Al2Ge2O7 in C2/m, at 9 GPa
functional: LDA
electron effective mass: 0.38 m_e

HgCdBeSe3 in P3m1, (0001)-plane biaxial strain: +1%, cell clamped out of plane
functional: HSE06
electron effective mass: 0.10 m_e

TiInAuCu2Se4 in P-42m
functional: TPSS
remark: doubtful
electron effective mass: 0.81 m_e

Sc3YLi4Te8 in C2/m
functional: optB88-vdW
electron effective mass: 0.41 m_e

NiPt2Hf3Ge3 in P3m1
functional: HSEsol+SOC
electron effective mass: 0.85 m_e

C10H9BrClNO2 in P21
functional: r2SCAN+rVV10+SOC
electron effective mass: 3.47 m_e

CAtN in R3m
functional: LDA
remark: doubtful
electron effective mass: 0.87 m_e

Sc2MgGeO6 in P-6m2
functional: r²SCAN
electron effective mass: 0.71 m_e

Ga2GeTe in Aem2
functional: r²SCAN
electron effective mass: 0.03 m_e

TaYN2O in Pmc21, at 20 GPa
functional: r²SCAN
electron effective mass: 0.38 m_e

PbGeSO6 in P312
functional: r²SCAN
electron effective mass: 0.40 m_e

NiCo2HfO6 in R3, +2.4% biaxial strain in the (0001) plane
functional: PBEsol
electron effective mass: 2.45 m_e

MgSnP2O8 in C2/m, +1% biaxial strain in the (010) plane, other dimensions held
functional: PBEsol
electron effective mass: 0.55 m_e

C2H7N3O2 in P-1, at 1 GPa
functional: HISS
electron effective mass: 2.81 m_e

MgBeSe2 in I-42d
functional: LDA
electron effective mass: 0.38 m_e

In2Sc2P3F3 in C2, ε_[010] = -3%, uniaxial
functional: PBEsol
electron effective mass: 0.20 m_e

delafossite LaCuO2 in R-3m, +1.6% biaxial strain in the (10-10) plane
functional: r²SCAN
electron effective mass: 0.78 m_e

YScAl4N6 in Pm, +1.2% uniaxial strain along [001]
functional: PBEsol
electron effective mass: 0.33 m_e

Pb2Cd2SSe2Te in Amm2
functional: PBEsol
remark: doubtful
electron effective mass: 0.33 m_e

MgSn2O3 in C2/m, -3% biaxial strain in the (001) plane
functional: HSE06+D3
electron effective mass: 0.61 m_e

AlLaSiO in P63mc, at 5 GPa
functional: PBEsol
electron effective mass: 0.28 m_e

SnOs2Zr in Fm-3m
functional: r²SCAN
remark: doubtful
electron effective mass: 0.63 m_e

PdSi3P4 in I-42m
functional: r²SCAN
electron effective mass: 0.44 m_e

3R-MoSe2 in R3m, ε_[0001] = -1%, uniaxial
functional: r2SCAN+D3(BJ)
electron effective mass: 0.61 m_e
measured: MoSe2 (1H monolayer, P63/mmc): electron mass = 0.8 m_e (monolayer, temperature dependence of Shubnikov-de Haas oscillation amplitude)

Al2Ga3P4As in R3m
functional: TPSS
electron effective mass: 0.36 m_e

GaHg2NaS4 in I-42m, +2.25% (001) biaxial strain
functional: SOGGA
electron effective mass: 0.11 m_e

B6As5Sb in Pm, -3% biaxial strain in the (100) plane, other dimensions held
functional: GFN1-xTB (tight binding)
electron effective mass: 0.32 m_e

BaCaNH in P63mc, +1.2% uniaxial strain along [0001]
functional: PBEsol
remark: doubtful
electron effective mass: 3.22 m_e

ZnHgCd2S4 in Pm, +1.5% (001) biaxial strain
functional: LDA
electron effective mass: 0.10 m_e

KScSiSe2S2 in P21
functional: PBEsol
remark: doubtful
electron effective mass: 1.41 m_e

T-NbYO4, -1% (001) biaxial strain
functional: PBEsol
electron effective mass: 2.15 m_e

Ga2Al2S5Se in C2, +0.75% (001) biaxial strain
functional: PBEsol
remark: doubtful
electron effective mass: 0.12 m_e